With r2SCAN+SOC, we obtain for Sc3Se2SF3 [R32] an average volume per atom of 15 Å³/atom. Calculations on Sn5STe4 [R-3m] with r2SCAN (remark: without LO-TO splitting) yield a highest optical phonon frequency at Γ of 182 cm⁻¹. With Tersoff (force field), we obtain for Si7Ge9 [P3m1] (remark: without LO-TO splitting) a highest optical phonon frequency at Γ of 503 cm⁻¹. With WC, we obtain for ZrVN2 [P-6] (remark: doubtful: it includes the strain energy of another functional's geometry) an enthalpy of formation of -1.6 eV atom⁻¹. With PET-OMat-S (machine-learned potential), we obtain for Rb4Li2BiSb [Amm2] an average volume per atom of 42 Å³/atom. Calculations on CsNa2Bi [Pmmn] with HSE06 (remark: without LO-TO splitting) yield a highest optical phonon frequency at Γ of 181 cm⁻¹. Calculations on Mg2Zn4S2Te3Se [C2] with LDA yield an enthalpy of formation of -0.7 eV atom⁻¹. With PBEsol, we obtain for TiZrGe [P4/nmm] an average volume per atom of 18 Å³/atom. Calculations on Rb2PbZnF6 [Fm-3m] (at 2.5 GPa) with HSE06 yield a calculated band gap of 5.5 eV. With PBEsol, we obtain for AuPdAgIn [Pmmm] a mean density of states in a window of roughly ±0.2 eV centred on E_F of 0.413 states/eV per atom, a ⟨v_F⟩ of 7.334 10⁵ m/s, a polycrystalline shear modulus in the Voigt-Reuss-Hill approximation of 33.56 GPa, a Young's modulus (Voigt–Reuss–Hill average) of 93.28 GPa, a ν (Hill average) of 0.390 and a polycrystalline longitudinal sound velocity of 3.799 km/s. With PBEsol, we obtain for Rb2ZrCl2I4 [C2/m] ((001) in-plane biaxial strain of +1.5%, no out-of-plane cell relaxation) a calculated band gap of 1.9 eV. In the lab, unstrained WSe2 (2H, P63/mmc) shows a smallest direct gap of 1.73 eV. With LDA (VWN), we obtain for 2H-WSe2 [P63/mmc] (+2.25% biaxial strain in the (0001) plane) a calculated minimum direct energy gap of 1.232 eV. With DSH, we obtain for Y2SH4 [R-3m] a calculated minimum direct energy gap of 2.568 eV. With r2SCAN, we obtain for Ta5Co [C2/m] an average distance from the Co site to its 8 nearest neighbors of 2.740 Å. In the lab, HfB2 (P6/mmm) shows a volume of 9.90 Å³/atom (diffraction). With PET-OMAD-S (machine-learned potential), we obtain for AlB2-type HfB2 [P6/mmm] an average volume per atom of 10 Å³/atom. Measurements on LiNbO3 (R3c) find a static permittivity of 28 (single crystal, 298 K, component along modulating field). Calculations on lithium niobate (LiNbO3) [P-1] with PBEsol yield a total (electronic + ionic) dielectric constant of 16. With optPBE-vdW, we obtain for Pt4Ta3Nb [I4/mmm] an enthalpy of formation of -0.6 eV atom⁻¹. Calculations on Ag2ZnSnS4 [Pc] with r2SCAN yield an average distance from the Sn site to its 4 nearest neighbors of 2.418 Å. With OFR2, we obtain for MgLa3Y2 [P4/mmm] (-1.5% uniaxial strain along [110]) a calculated band gap of 0.0 eV. With r2SCAN+D3(BJ), we obtain for zirconium triselenide (ZrSe3) [P21/m] (+2% uniaxial deformation along [010], cell otherwise fixed) an E_strain of 3.824 meV atom⁻¹ and an axial stress under uniaxial loading (tensile positive) of 2.505 GPa. Calculations on SrCaO2 [I41/amd] (+3% uniaxial strain along [110], other dimensions held) with PBEsol (remark: without LO-TO splitting) yield a highest optical phonon frequency at Γ of 347 cm⁻¹. With r2SCAN, we obtain for Hf3TiCN3 [I4mm] a mean density of states in a window of roughly ±0.2 eV centred on E_F of 0.285 states/eV per atom. Calculations on ZnCd2Se3 [P3m1] (-1% uniaxial strain along [0001]) with PBEsol (remark: without LO-TO splitting) yield a highest optical phonon frequency at Γ of 231 cm⁻¹. With HSE06+D3(BJ), we obtain for InAlSe2Te [Cm] (remark: without LO-TO splitting) a highest optical phonon frequency at Γ of 334 cm⁻¹. With PET-OMat-S (machine-learned potential), we obtain for Mg3Y3AgSi2 [P-62m] a K_0 of 69 GPa. With PBEsol, we obtain for NiAs-type magnesium telluride (remark: doubtful: two programs disagree under PBEsol) a signed birefringence (n_ε − n_ω) of 0.031. With LDA, we obtain for SrCaAuSb [F-43m] (+1.5% axial strain in the [100] direction) an E_strain of 1.052 meV atom⁻¹ and an axial stress under uniaxial loading (tensile positive) of 0.895 GPa. Calculations on Be2CdZnTe4 [P3m1] with r2SCAN yield a frequency of the lowest Γ-point optical mode (negative values denote imaginary frequencies) of 29.38 cm⁻¹. With HSE06, we obtain for ZnHgBi2As2 [Pm] an average volume per atom of 25 Å³/atom. With HSEsol, we obtain for La6N2Se3S [C2] an average volume per atom of 24 Å³/atom. With PET-OMat-S (machine-learned potential), we obtain for SrCa5S6 [C2/m] a K_0 of 54 GPa. In the lab, unstrained Pd2B (Pnnm) shows a volume of 12.47 Å³/atom (diffraction). Calculations on Pd2B [Pnnm] (+1% axial strain in the [001] direction) with r2SCAN yield an average volume per atom of 13 Å³/atom.